Computed values

GLLB-SC gives Al₃Ga₅S₃Se₅ (P3m1, no. 156) (remark: doubtful) a mean electron mass of 0.69 m_e.
DFT (LDA) predicts that Bi₂GeSe₄ (R-3m, no. 166) (-1.6% (0001) biaxial strain) has a density of states within about 0.2 eV of the Fermi level of 0.443 states/eV per atom.
GFN1-xTB (tight binding) gives the Co-Nb compound CoNb₆ (I4/mmm, no. 139) (uniaxial strain ∥ [001]: -0.75%) a volume of 17.2 Å³/atom.
r²SCAN+D3(BJ) predicts that cyclododecasulfur (sulphur) (under an applied pressure of 6 GPa) has a longest distance from S to its first shell of neighbours of 2.040 Å and a change in volume of -21.50 %.
DD-r²SCANH predicts that NbSeSH (R3m) (-1.5% uniaxial strain along [11-20]) has a theoretical band gap of 2.19 eV.
optB86b-vdW predicts that the Ni-Zn compound Ni₇Zn₃ (C2/m, no. 12) (AFM stacking of FM (010) layers) (remark: doubtful: a label or description may not fit the structure that was computed) has a density of states within about 0.4 eV of the Fermi level of 1.121 states/eV per atom and a largest spin moment on one atom of 0.252 μB.
r²SCAN+D3(BJ) predicts that HfS₅TeW₂ (Cm, no. 8) (remark: doubtful) has a mean electron mass of 1.81 m_e.
DFT-PBEsol gives TiCuAgF₈ (titanium copper silver fluoride) (P3m1, no. 156) (under an applied pressure of 12 GPa) a spin polarisation near the Fermi level of -10.16 %.
DFT-r2SCAN predicts that C₄OV₄W (R-3m, no. 166) has a density of states within about 0.2 eV of the Fermi level of 0.644 states/eV per atom, a shear modulus (Hill average) of 141.4 GPa, a Young's modulus (Hill average) of 366.9 GPa, an elastic constant C11 of 521.1 GPa, an elastic constant C12 of 173.8 GPa and an elastic constant C13 of 210.4 GPa.
DFT-PBEsol gives Ba₂IrO₄ (barium iridium oxide) (I4/mmm, no. 139) (+1.6% (100) biaxial strain) a volume of 15.2 Å³/atom.
DFT-r2SCAN gives Ba2CuAg3O4 (C2/m) a theoretical smallest direct gap of 1.982 eV.
DFT-PBEsol gives the Sc-Mo-Al-In compound ScMo₂AlIn₃ (Cmmm, no. 65) (50% unlike-species pairs, Cmmm ordering) a longitudinal speed of sound in a polycrystal of 5.248 km/s, a transverse speed of sound in a polycrystal of 2.865 km/s and an elastic Debye temperature of 358.1 K.
DFT-r2SCAN predicts that As₄La₈PSb₃ (I4/mmm, no. 139) (uniaxial strain ∥ [001]: +1.5%) has a volume of 31.9 Å³/atom.
DFT-r2SCAN predicts that As₃HfNi₄PTiZr (Pm, no. 6) (+2% (001) biaxial strain) (remark: doubtful: the average over energy may be far from the value at the Fermi level itself, and can even change the other way) has a density of states within about 0.4 eV of the Fermi level of 0.380 states/eV per atom.
DFT-PBEsol predicts that Co₂ScO₆ (cobalt scandium oxide) (P-31m, no. 162) (in the unit cell of Co₂BiO₆) has a density of states within about 0.2 eV of the Fermi level of 0.644 states/eV per atom, a spin polarisation near the Fermi level of -94.81 % and a largest spin moment on one atom of 0.871 μB.
DFT-PBEsol gives CsTl₂NbSe₄ (cesium thallium niobium selenide) (I-42m, no. 121) an energy of formation of -0.72 eV/atom.
DFT-r2SCAN predicts that Pd5CuCd4 (P4/mmm) (+4.5% uniaxial strain along [110]) has a lattice constant a of 3.146 Å, a lattice constant c of 16.63 Å, a density of 10.55 g/cm³, a mean distance to the nearest neighbour of 2.736 Å, a shortest distance from Pd to its first shell of neighbours of 2.606 Å and a longest distance from Pd to its first shell of neighbours of 3.146 Å.
PET-OMat-S (machine-learned potential) gives Mg₂Co₂CuO₅ (magnesium cobalt copper oxide) (Amm2, no. 38) a lowest optical phonon at the zone centre (negative if imaginary) of -226.8 cm⁻¹.
r²SCAN+rVV10 predicts that C16H20S2 (P-1) has a hole mass (harmonic mean over directions) of 2.985 m_e.
DFT-HSE06 gives divanadium phosphide (V₂P) (Pnma, no. 62) (remark: doubtful: it includes the strain energy of another functional's geometry) an energy of formation of -0.97 eV/atom.
DFT-PBEsol predicts that vanadium dioxide (VO₂) (Pbcn, no. 60) has a net moment of 0.33 μB/atom.
In the lab, EuSe2 (tetragonal, I4/mcm) shows a saturation moment per atom of 2.333 μB (single crystal, in a saturating field, 2 K, isothermal magnetisation). DFT-r2SCAN predicts that europium diselenide (EuSe₂) (Immm, no. 71) has a net moment of 2.00 μB/atom.
DFT-r2SCAN gives CsNa₂VO₄ (cesium sodium vanadium oxide) (I-42m, no. 121) (remark: doubtful) a hole mass (harmonic mean over directions) of 2.173 m_e.
DFT-HSE06 gives Na2InGaTe4 (Amm2) an energy of formation of -0.67 eV/atom.